DFT-PBEsol predicts that a Ga_Ni center in CoNiCu4 (space group R-3m, no. 166) (on 1 of 4 sublattice sites) has a density of electronic states g(E) within roughly 0.4 eV on either side of the Fermi level of 1.002 states/eV per atom, a spin polarization near the Fermi level of -47.81 %, a net spin magnetization integrated over the cell of 6.116 Bohr magnetons and a maximum local spin moment of 1.498 Bohr magnetons.

DFT-PBE gives a N_O center in CdFeO2 (space group R-3m, no. 166) (with 7.14% nitrogen) a density of electronic states g(E) within roughly 0.4 eV on either side of the Fermi level of 0.512 states/eV per atom, a spin polarization near the Fermi level of -91.90 %, a net spin magnetization integrated over the cell of 29.33 Bohr magnetons and a maximum local spin moment of 3.686 Bohr magnetons.

DFT-PBE gives Ni2GeSi (space group P21/m, no. 11) a density of electronic states g(E) within roughly 0.4 eV on either side of the Fermi level of 0.295 states/eV per atom.

DFT-PBE predicts that Ru (space group Fm-3m) has a density of electronic states g(E) within roughly 0.4 eV on either side of the Fermi level of 1.137 states/eV per atom, a modulus of rigidity (Hill average) of 181.9 GPa, a Hill Young's modulus E_H of 456.1 GPa, an elastic stiffness c11 of 472.1 GPa, an elastic stiffness c12 of 227.4 GPa and an elastic stiffness c44 of 237.2 GPa. In experiments on Ru (P63/mmc), the shear modulus is 190.9 GPa (single crystal, 295 K) and the Young's modulus is 414 GPa (annealed).

rSCAN gives Si6Ge3CSn2 (space group Cm) (remark: doubtful) a density of electronic states g(E) within roughly 0.4 eV on either side of the Fermi level of 0.092 states/eV per atom.

DFT-PBEsol predicts that a neutral O_i center in IrPtPd2Si4 (space group Pm, no. 6) (32 atoms per supercell) has a density of electronic states g(E) within roughly 0.4 eV on either side of the Fermi level of 0.205 states/eV per atom.

PW91 gives a Zr_Hf center in HfOs2 Laves phase (on 1 of 12 sublattice sites) a density of electronic states g(E) within roughly 0.4 eV on either side of the Fermi level of 0.896 states/eV per atom.

DFT-PBEsol gives a Nb_Ti center (next to 6 Al and 8 Ti) in Ti4MoAl3 (space group Cm, no. 8) (ε_biaxial = -3%, strain plane (100) in the ordered-cell basis, Nb doping level 25%) a density of electronic states g(E) within roughly 0.4 eV on either side of the Fermi level of 0.853 states/eV per atom.

DFT (LDA) predicts that a P_B center (10-fold site) in Fe2Ni2B3 (space group C2/c, no. 15) (with 16.7% phosphorus) (remark: doubtful: the average over energy may be far from the value at the Fermi level itself, and can even change the other way) has a density of electronic states g(E) within roughly 0.4 eV on either side of the Fermi level of 0.718 states/eV per atom.

DFT-PBEsol predicts that a Ge_Si center (site 1 of 4) in TaSi4C5 (space group P3m1, no. 156) (on 1 of 16 sublattice sites) (remark: doubtful: the average over energy may be far from the value at the Fermi level itself, and can even change the other way) has a density of electronic states g(E) within roughly 0.4 eV on either side of the Fermi level of 0.187 states/eV per atom.

DFT-PBEsol predicts that Pd2Ge (space group P31m) has a density of electronic states g(E) within roughly 0.4 eV on either side of the Fermi level of 0.239 states/eV per atom.

DFT-r2SCAN gives a S_P center (next to 6 Hf and 3 Ru) in HfRuP (space group P31m, no. 157) (on 1 of 9 sublattice sites) a density of electronic states g(E) within roughly 0.4 eV on either side of the Fermi level of 0.445 states/eV per atom.

DFT-PBE predicts that Cd substituting for Al in PtCuAl4 (space group I422) (1 in 16) has a density of electronic states g(E) within roughly 0.4 eV on either side of the Fermi level of 0.374 states/eV per atom.

LAK gives WMo3C4 (space group Pmm2, no. 25) a density of electronic states g(E) within roughly 0.4 eV on either side of the Fermi level of 0.182 states/eV per atom.

DFT-PBEsol predicts that VZr (space group Pm-3m, no. 221) has a density of electronic states g(E) within roughly 0.4 eV on either side of the Fermi level of 1.307 states/eV per atom and a maximum local spin moment of 1.835 Bohr magnetons.

r2SCAN+rVV10 predicts that Co substituting for Ni (9-fold site) in Ni2Al5 (space group P63/mmc) (1 in 8) has a density of electronic states g(E) within roughly 0.4 eV on either side of the Fermi level of 0.331 states/eV per atom.